| Formula | Symmetry | Case | expt. | Functional | Remark | Result |
|---|---|---|---|---|---|---|
| GaAl3N3As | P3m1, No. 156 | - | - | DFT-LDA | - | density of states N(E) averaged over approximately EF ± 0.2 eV 0.163 states/eV per atom |
| ScIn2AlN4 | I-4, No. 82 | - | - | MACE-MPA-0 (machine-learned potential) | - | lowest zone-centre optic mode frequency (negative when imaginary) 127.3 1/cm |
| TaWS3Te | P3m1, No. 156 | - | - | HSE06+D3(BJ) | - | lowest zone-centre optic mode frequency (negative when imaginary) 30.72 1/cm |
| InBiSb2O6 | Pc, No. 7 | - | - | DFT (PBEsol) | - | volume 18.0 Å³ per atom |
| MgCu2GeTeSe3 | Cm, No. 8 | - | - | HSE06 hybrid DFT | - | volume 24.2 Å³ per atom |
| MgZr2Rh | P4mm, No. 99 | - | - | MS0 | - | density of states N(E) averaged over approximately EF ± 0.2 eV 0.493 states/eV per atom; average band velocity magnitude at EF 3.923 10⁵ m/s |
| orthorhombic BaSi2 | Pnma | -3% uniaxial strain along [010] | - | r2SCAN meta-GGA | - | lowest zone-centre optic mode frequency (negative when imaginary) 54.25 1/cm |
| YScV2O8 | I-4m2, No. 119 | - | - | DD-r2SCANH | - | calculated band gap 4.98 eV |
| BaSiF6 | Fm-3m, No. 225 | - | - | PET-MAD-S 1.6 (machine-learned potential) | without LO-TO splitting | ω_max(Γ) 704 1/cm |
| Y3Lu3Al2O2 | Fmmm, No. 69 | - | - | MACE-MPA-0 (machine-learned potential) | - | bulk modulus B 80 GPa |
| Mo2Al3 | C2/m, No. 12 | - | - | r2SCAN meta-GGA | - | volume 15.1 Å³ per atom |
| MgV2O6 | C2/m, No. 12 | -1.6% isotropic strain within the (001) plane | unstrained MgV2O6 (C2/m): highest zone-centre phonon 925 cm⁻¹ (powder, Raman) | r2SCAN meta-GGA | doubtful: this method may have relaxed the cell to another structure than the given one; without LO-TO splitting | ω_max(Γ) 1019 1/cm |
| Ti2ZnN MAX phase | - | -1% isotropic strain within the (0001) plane | - | DFT (PBEsol) | without LO-TO splitting | ω_max(Γ) 644 1/cm |
| Ga5Al2SbAs6 | R3m, No. 160 | +3% uniaxial strain parallel to [11-20] | - | DFT (PBEsol) | without LO-TO splitting | ω_max(Γ) 365 1/cm |
| Heusler FeCo2Ge | Fm-3m | -0.8% uniaxial strain along [111] | - | r2SCAN meta-GGA | without LO-TO splitting | ω_max(Γ) 262 1/cm |
| IrSn2 | Fm-3m, No. 225 | - | - | vdW-DF-cx | - | enthalpy of formation -0.30 eV atom⁻¹ |